Calculated properties

r2SCAN run on V2SnC MAX phase in P63/mmc (remark: the magnetic order is undecided) finished: largest atomic moment = 0.31 μB, magnetisation = 0.00 T, size of the spin polarisation at Fermi level = 0.00 %, lead of parallel spins over the best other order = -1 meV per magnetic atom
r2SCAN run on Fe6CoGa in P4/mmm, tetragonal finished: largest atomic moment = 2.85 μB, magnetisation = 2.17 T, size of the spin polarisation at Fermi level = 9 %, lead of parallel spins over the best other order = 165 meV per magnetic atom
r2SCAN run on ZrNb2Al4 in I4/mmm, tetragonal finished: volume = 17.6 Å³ per atom
r2SCAN run on Y3Pd7As4 in C2/m, monoclinic finished: density = 8.75 g/cm³, energy above competing phases = -17 meV/atom, cohesive energy = 4.74 eV/atom, states at Fermi level = 0.52 per eV per atom
r2SCAN run on Hf2CuAl3 in R-3m (remark: the magnetic order is undecided) finished: largest atomic moment = 0.18 μB, magnetisation = 0.07 T, size of the spin polarisation at Fermi level = 17 %, lead of parallel spins over the best other order = 3 meV per magnetic atom
r2SCAN run on TaVW (001) in Imma, orthorhombic finished: work function = 3.91 eV
r2SCAN run on NbVO5 in P4/nmm, neutral O vacancy, O-rich finished: defect formation energy = 2.98 eV
r2SCAN run on Zr6ZnO in P-1, triclinic finished: volume = 19.6 Å³ per atom
r2SCAN run on SrAl2SiO3N2 in P2_12_12_1, orthorhombic finished: computed band gap = 4.46 eV
r²SCAN+U run on SrNiF6 in R-3m, rhombohedral finished: computed band gap = 2.27 eV
PBE0 run on CaZnSiO4·H2O in Cc finished: volume = 10.8 Å³ per atom [experimental value: volume 10.56 Å³/atom (diffraction)]
derived from a search for surface states (r²SCAN+rVV10) run on Tl2HgSnSe4 in I-42m, tetragonal (remark: may differ on a face or cut of like energy; a narrow gap among heavy atoms, without spin-orbit coupling) finished: share of the crystal's semilocal gap that the face keeps = 100 %
r2SCAN run on scheelite-type YVO4 (211) finished: surface energy = 1.03 J/m²
HSE06 run on CsGaP in Immm, orthorhombic finished: computed band gap = 0.26 eV
HSE06 run on Rb3Ca2F7 in I4/mmm, tetragonal finished: computed least direct gap = 8.29 eV
r2SCAN run on ZrFeCo in Imma, orthorhombic finished: elongation of the equilibrium shape = 1.022, flatness of the equilibrium shape = 1, share of the equilibrium shape on its main form of face = 29 %, mean surface energy of the equilibrium shape = 2.32 J/m², formation energy of a 5 nm particle = 0.048 eV per atom, sphericity of the equilibrium shape = 0.98
r²SCAN+rVV10 run on PtTe2Cl6 in P-1, triclinic finished: computed band gap = 1.74 eV
r2SCAN run on V2RuGe (011) in Ama2, orthorhombic finished: surface energy = 2.25 J/m²
r²SCAN+rVV10 run on Li4SiS4 in Cmcm, orthorhombic finished: energy of formation = -1.31 eV per atom
RPBE run on YPt2Zn9 (110) in I4_1/amd, tetragonal (remark: on (110), O next to Y, H to Pt and Y) finished: barrier to splitting adsorbed H2O in RPBE = 0.48 eV, transition-state energy for splitting H2O in RPBE = -0.21 eV
HSE06 with spin-orbit coupling run on InS in I4/mmm, tetragonal finished: computed band gap = 0.62 eV [experimental value: InS (orthorhombic, Pnnm): band gap 2.07 eV (4.2 K)]
r2SCAN run on Ag2CuAsSe4 in I-4 finished: energy of formation = -0.14 eV per atom
r2SCAN run on Y12Cu5Sb in Immm, (100) surface finished: work function = 3.00 eV
r²SCAN+rVV10 run on Lu3GeSe2 in Immm, orthorhombic finished: net moment = 0.00 μB per atom